Computed values

At the HSE06 level, the (11-20) surface of AlIn2SbAs2 (P3m1) (slab thickness = 6.6 Å) shows a calculated smallest direct gap of 1.126 eV. At the PBE level, the (010) surface of AgCuS (silver copper sulfide) (Pnma) (slab thickness = 7.9 Å) shows a calculated smallest direct gap of 1.586 eV. In the lab, bulk AgCuS (room-temperature orthorhombic (beta), Cmc21) shows a band gap of 0.9 eV (optical diffuse reflectance).